SrZrO3 (space group R3m, no. 160), lattice fixed to that of SrTiO3 by DFT-PBE -> theoretical smallest valence-to-conduction band gap at the same k-point 3.871 eV
ordered ScGa0.5Al0.5O3 (space group R3, no. 146), lattice fixed to that of Sc2InAlO6 by DFT-PBE -> theoretical smallest valence-to-conduction band gap at the same k-point 3.640 eV
CsPbBr3 (space group Amm2, no. 38) by PBE+D3 -> theoretical smallest valence-to-conduction band gap at the same k-point 1.849 eV
GaAlN2 (space group Pmn21) by DFT-PBEsol -> theoretical smallest valence-to-conduction band gap at the same k-point 2.738 eV
LiInO2 (space group I41/amd, no. 141), under uniaxial strain of -2% in the [001] direction by DFT-PBEsol -> theoretical smallest valence-to-conduction band gap at the same k-point 2.616 eV
ordered NaTa0.5Nb0.5O3 (space group R3, no. 146), under biaxial strain of -2% in the (0001) plane by HSE06@PBE -> theoretical smallest valence-to-conduction band gap at the same k-point 6.315 eV
MgO (space group Fm-3m), -1.2% biaxial strain in the (001) plane by PBE0@PBE -> theoretical smallest valence-to-conduction band gap at the same k-point 7.046 eV; vs expt.: unstrained MgO (Fm-3m): band gap 7.8 eV
ideal beta-cristobalite GeO2 (space group Fd-3m) by DFT-HSE06 -> theoretical smallest valence-to-conduction band gap at the same k-point 5.188 eV; vs expt.: GeO2 (rutile, P42/mnm): band gap 4.6 eV (single crystal, spectroscopic ellipsometry)